Simulation summary

VSe2, sheet, -1% uniaxial strain along a shortest lattice vector
functional: DFT (PBEsol)
remark: not the ground state; doubtful
magnetic moment: 0.07 μ_B/atom

NaFeF3 (Cmcm), spins ferromagnetic
functional: PBE+U
magnetic moment: 0.80 μ_B/atom

LaBiFe2O6 (R3)
functional: r2SCAN+rVV10
magnetic moment: 0.60 μ_B/atom

MnFe2Ni9 (Cmmm), +1.6% biaxial strain in the (001) plane
functional: DFT-LDA
magnetic moment: 1.20 μ_B/atom

NiNaF3 (Pm-3m), on the lattice of NiHgF3
functional: r2SCAN meta-GGA
magnetic moment: 0.39 μ_B/atom
experiment: unstrained NiNaF3 (phase not stated): saturation moment per atom = 0.0118 μB (in a saturating field, 77 K, weak ferromagnetic moment of canted antiferromagnet)

NiPt (I4_1/amd)
functional: LAK
magnetic moment: 0.69 μ_B/atom
experiment: Ni0.5Pt0.5 (alloy, Fm-3m): saturation moment per atom = 0.22 μB (average moment per atom)

Na4MnAuO5 (Cmcm)
functional: PBE+U
magnetic moment: 0.36 μ_B/atom

SrCo3Ni2Sn (P63/mmc)
functional: DFT (PBE)
magnetic moment: 0.64 μ_B/atom

Co2Sn (P63/mmc), at 6 GPa
functional: DFT-LDA
magnetic moment: 0.37 μ_B/atom
experiment: Co2Sn (P63/mmc) at ambient pressure: saturation moment per atom = 0.2667 μB (polycrystal, 10 K, magnetometry)

V8Co2O15F5 (Amm2)
functional: r2SCAN meta-GGA
magnetic moment: 0.50 μ_B/atom

KFeP3O9 (R3)
functional: r2SCAN meta-GGA
magnetic moment: 0.29 μ_B/atom

WTi3O8 (C2/m), +2% biaxial strain in the (001) plane
functional: HSE06 hybrid DFT
magnetic moment: 0.17 μ_B/atom